Calculated properties

Compound  Space group  System  Theory  Remark  Calculated direct gap E$_{g}$,dir [eV]  experiment
chalcopyrite BeSiN2  I-42d  -  HSE  -  4.888  -
rhombohedral Al1 In4 N5  R3m  -  r2SCAN+D3(BJ)  -  0.323  -
tetragonal strontium titanate  -  +2% [100] uniaxial strain, lateral dimensions fixed  r²SCAN  -  2.188  unstrained SrTiO3 (perovskite, I4/mcm): band gap = 3.26 eV (single crystal, 3 K, optical absorption)
WO3  Pnma  -  HSE  doubtful  1.711  WO3 (P21/c): smallest direct gap = 3.5 eV (direct optical gap, photoelectrochemical)
orthorhombic silver thiophosphate  Pmn2$_{1}$  ε$_{biax}$ = +1% in the (100) plane  GW (G0W0@r2SCAN)  -  2.070  unstrained Ag3PS4 (Pmn21): optical gap = 2.43 eV (at room temperature, by diffuse reflectance)
trigonal S5 Se3 W4  P3m1  1.5 GPa  SOGGA11  -  0.925  -
2H-molybdenum ditelluride  -  uniaxial [0001] strain of -1.5%  HSE  -  1.388  unstrained MoTe2 (P63/mmc): smallest direct gap = 1.03 eV (room-temperature photoluminescence)
CaAl2P2  R-3m  on the lattice of CaAl2As2  HSE  -  1.765  -